TiOBr [Pmmn] by DFT-LDA -> atomic volume 17 Å3/atom [experiment: volume = 18.77 Å³/atom (diffraction)]
ZnSiO3 [R3c] by rigid-ion Morse (force field) -> atomic volume 9 Å3/atom [experiment: ZnSiO3 (C2/c): volume = 11.05 Å³/atom (diffraction)]
FeB-type titanium monosilicide by GGA-PBEsol -> atomic volume 15 Å3/atom
GeSi2N4 [Pm] by DFT-LDA -> atomic volume 11 Å3/atom
MoCrCN [#156] by GGA-PBE (remark: doubtful) -> atomic volume 9 Å3/atom
Bi₃SbTe₆ [#8] by PET-MAD-S 1.6+D3(BJ) (machine-learned potential) -> atomic volume 34 Å3/atom
Hg₄Cd₄TeS₃Se₄ [#160] by GGA-PBEsol -> atomic volume 28 Å3/atom
Al₄PSbAs₂ [#8] by GGA-PBE -> atomic volume 24 Å3/atom
As₂Sb₂Se₃Te₃ [#8] by PBE+D3(BJ) -> atomic volume 27 Å3/atom
wurtzite boron phosphide by PET-OMAD-S (machine-learned potential) -> atomic volume 12 Å3/atom [experiment: BP (F-43m): volume = 11.77 Å³/atom (diffraction)]
CaFCl [#194] by SevenNet-l3i5 (machine-learned potential) -> atomic volume 19 Å3/atom [experiment: CaFCl (P4/nmm): volume = 17.23 Å³/atom (diffraction)]
Ti2N2O [Cmc21] by GGA-PBEsol -> atomic volume 16 Å3/atom
WMo₂S₆ [#8] by GFN1-xTB (tight binding) (remark: doubtful: it relaxed to a cell whose proportions differ from the given one's by over 8%) -> atomic volume 17 Å3/atom
KNaCu2Mo2N4 [P-42m] by GGA-PBE -> atomic volume 16 Å3/atom
AlMg₂B₆ [#65] by GGA-PBEsol -> atomic volume 9 Å3/atom
WZrN₂ [#174] by GGA-PBEsol -> atomic volume 12 Å3/atom
Hf₄Zn₂CaSnO₁₂ [#71] by SevenNet-l3i5 (machine-learned potential) -> atomic volume 13 Å3/atom
orthorhombic palladium monogermanide by GGA-PBE -> atomic volume 17 Å3/atom [experiment: volume = 15.75 Å³/atom (diffraction)]
rock-salt ZnO [Fm-3m] by rigid-ion Morse (force field) -> atomic volume 9 Å3/atom [experiment: ZnO (P63mc): volume = 11.90 Å³/atom (293 K, diffraction)]
Al₅Cu₃Au₂ [#12] by SevenNet-0 (machine-learned potential) -> atomic volume 15 Å3/atom
In4AlSb5 [Cm] by SevenNet-l3i5 (machine-learned potential) -> atomic volume 35 Å3/atom
galena (lead sulfide) [#225] by CHGNet 0.3.0 (machine-learned potential) -> atomic volume 27 Å3/atom [experiment: volume = 25.91 Å³/atom (150 K, diffraction)]
zinc-blende gallium arsenide [#216] by PET-MAD-S 1.6 (machine-learned potential) -> atomic volume 23 Å3/atom [experiment: volume = 22.59 Å³/atom (diffraction)]
orthorhombic silicon phosphide [#36] by MACE-MPA-0+D3(BJ) (machine-learned potential) -> atomic volume 20 Å3/atom [experiment: volume = 20.64 Å³/atom (293 K, diffraction)]